DFT results

- ScAl3N4 (Amm2, #38), P = 4 GPa: r²SCAN unit cell dimension a 3.152 angstrom, lattice parameter b 6.348 angstrom, lattice parameter c 8.950 angstrom, calculated density 3.374 g/cm³, mean nearest-neighbour distance 1.903 angstrom, shortest N nearest-neighbour distance 1.859 angstrom
- laitakarite (Bi4Se3): r2SCAN+rVV10 unit cell dimension a 4.270 angstrom, lattice parameter c 40.78 angstrom, calculated density 8.300 g/cm³, mean nearest-neighbour distance 2.950 angstrom [experiment: a = 4.27, c = 40 Å (hexagonal axes, R-3m, single crystal, X-ray diffraction)]
- KPtO6I (P312, #149), +1.5% equibiaxial strain in (11-20): r²SCAN unit cell dimension a 5.230 angstrom, lattice parameter c 6.109 angstrom, calculated density 5.310 g/cm³, mean nearest-neighbour distance 2.019 angstrom, shortest I nearest-neighbour distance 1.913 angstrom, maximum distance from I to its first-shell neighbors 1.916 angstrom
- ScMnAu4 (P4/mmm): r²SCAN unit cell dimension a 3.485 angstrom, lattice parameter c 8.700 angstrom, calculated density 13.95 g/cm³, mean nearest-neighbour distance 2.825 angstrom, average distance between Mn and its 10 nearest neighbours 2.839 angstrom
- Au4In7Pd (P-43m, #215): r²SCAN unit cell dimension a 6.497 angstrom, calculated density 10.28 g/cm³, mean nearest-neighbour distance 2.811 angstrom
- Ru2PtAl3 (Cmmm, #65): r²SCAN unit cell dimension a 4.187 angstrom, lattice parameter b 12.60 angstrom, lattice parameter c 3.064 angstrom, calculated density 9.823 g/cm³, mean nearest-neighbour distance 2.569 angstrom
- α-SnS (Pnma), +1% biaxial strain in the (100) plane: r²SCAN unit cell dimension a 11.30 angstrom, lattice parameter b 3.998 angstrom, lattice parameter c 4.592 angstrom, calculated density 4.826 g/cm³, mean nearest-neighbour distance 2.634 angstrom, shortest S nearest-neighbour distance 2.634 angstrom [experiment: SnS (Pnma): a = 11.19, b = 3.98, c = 4.33 Å (295 K, synchrotron powder XRD, on the paper's own axes); unstrained SnS (herzenbergite, Pnma): density = 5.22 g/cm³]
- In5GaP5As (P3m1), +2% biaxial strain in the (11-20) plane: r²SCAN unit cell dimension a 4.197 angstrom, lattice parameter c 20.77 angstrom, calculated density 4.655 g/cm³, mean nearest-neighbour distance 2.533 angstrom, shortest As nearest-neighbour distance 2.605 angstrom, maximum distance from As to its first-shell neighbors 2.668 angstrom